DFT results

IrAsO4 [I41md, No. 109] was studied in DFT-HSE06 (remark: doubtful), where its calculated energy gap equals 0.4 eV.
ordered Sc0.75Al0.25N [Cmmm, No. 65] was studied in M05-2X, where its calculated energy gap equals 4.2 eV.
NaGaAs [C2/m, No. 12] was studied in rSCAN, where its calculated energy gap equals 0.4 eV.
CuSiO3 [Pmma, No. 51] (biaxial ε∥ = +1%, (001) plane) was studied in RS-DDH (remark: not the ground state), where its calculated energy gap equals 4.7 eV. Experiment gives unstrained CuSiO3 (dehydrated dioptase, R-3) a band gap of 3.52 eV (powder, 300 K, UV-VIS reflectance).
Within DFT-HSE06, Pt6AlGe [I-42m] is found to have a calculated energy gap of 0.0 eV.
Within DFT-HSE06, RbLiCdS2 [P3m1, No. 156] (constrained to the CsLiCdS2 lattice) is found to have a calculated energy gap of 2.3 eV.
Within r2SCAN+D4+SOC, Au4Zn [I4/mmm, No. 139] is found to have a calculated energy gap of 0.0 eV.
Pd5CdP [P4/mmm, No. 123] was studied in DFT-r2SCAN, where its calculated energy gap equals 0.0 eV.